Formula, Symmetry, Case, expt., Theory, Remark, Calculated band gap [eV]
cubic double perovskite MgSr2TeO6, Fm-3m, -, -, HSE06@PBE, -, 4.42
tetragonal CdSbInS4, No. 82, -, -, revPBE, -, 0.97
orthorhombic ScGaO3, No. 62, +1.5% [001] uniaxial strain, -, r2SCANh, -, 5.56
Al2BP3, P3m1, -, -, HSE06@PBE, -, 1.73
Cs5RbCl6, P2/m, -, -, HSE06 hybrid DFT, -, 6.30
rhombohedral InAlPAs, No. 160, -, -, HSE06@PBE, -, 1.51
RuS2, Pnnm, -, RuS2 (Pa-3): band gap = 1.38 eV, r2SCAN+D3(BJ), -, 0.99
Mn2PdZn, P4/mmm, +2.4% biaxial strain in the (001) plane, -, DFT (PBEsol), not the ground state, 0.00
orthorhombic NiAg2, No. 71, lattice fixed to that of NiCu2, -, r2SCAN meta-GGA, -, 0.00
Al2Se3, R3, -, Al2Se3 (α): band gap = 3.1 eV, HSE06@PBE, -, 2.14
SnGe13, Cm, -, -, r2SCAN meta-GGA, -, 0.00
trigonal ScGeBi3Se7, No. 156, -, -, r2SCAN+rVV10, -, 0.92
HfSeO, -, sheet, -, HSE06@PBE, -, 1.93
tetragonal ZrSnSe4, No. 115, -, -, AM05, -, 0.00
orthorhombic Mg7ZnO8, No. 65, "-2.25% strain along the [100] axis, no transverse cell relaxation", -, DFT-LDA, -, 3.90
LaHfCoAu, Amm2, -, -, DFT-LDA, -, 0.00
tetragonal PtMnSb, No. 119, -, -, AM05, not the ground state, 0.00
In4Se3S, -, "two-dimensional crystal, in-plane ε_xx = ε_yy = +1.6%", -, r2SCAN meta-GGA, -, 1.71
orthorhombic Ga2PAs, No. 31, -, "Ga2PAs (alloy, F-43m): band gap = 2.0 eV (300 K)", GW (G0W0@PBE), -, 1.84
TaNbP2, Pmm2, +2% uniaxial strain along [010], -, DFT (PBEsol), -, 0.00
cubic zinc tungstate, No. 216, -, -, revPBE, -, 5.10
rhombohedral antimony telluride, No. 166, pressure: 1.5 GPa, Sb2Te3 (R-3m) at ambient pressure: band gap = 0.3 eV (300 K), DFT-LDA, -, 0.00
trigonal Al4Te2SeS, No. 156, +1.5% isotropic strain within the (0001) plane, -, PBE+D3, -, 0.93
HfTiN2Cl2, -, sheet, -, DFT (PBE), -, 1.46
tetragonal AlGa2P3, No. 119, -, -, HSE06@PBE, -, 2.26
trigonal AlYO3, No. 156, -, -, PBE+D3(BJ), -, 2.84
WMo2N3, Cmc21, -, -, DFT (PBEsol), -, 0.00
trigonal Hf4SSe5Te2, No. 156, lattice fixed to that of Pt4SSe5Te2, -, r2SCAN meta-GGA, -, 0.00
tetragonal In2SbBi, No. 99, pressure: 1.5 GPa, -, LAK, -, 0.00
trigonal Ti2CN, No. 164, "+2.25% strain along the [0001] axis, no transverse cell relaxation", -, DFT-LDA, -, 0.00
tetragonal NbWO4, No. 119, +2.4% isotropic strain within the (001) plane, -, DFT (PBE), -, 0.00
tetragonal Sc3Si2N3O4, No. 119, pressure: 5 GPa, -, r2SCAN meta-GGA, -, 1.81